Computed values

In experiments on YPO4 (I41/amd), the optical gap is 8.55 eV (powder, 7 K, exciton peak in VUV luminescence excitation spectrum). At the DD-r²SCANH with spin-orbit coupling level, tetragonal yttrium phosphate shows a computed band gap Eg of 9.74 eV.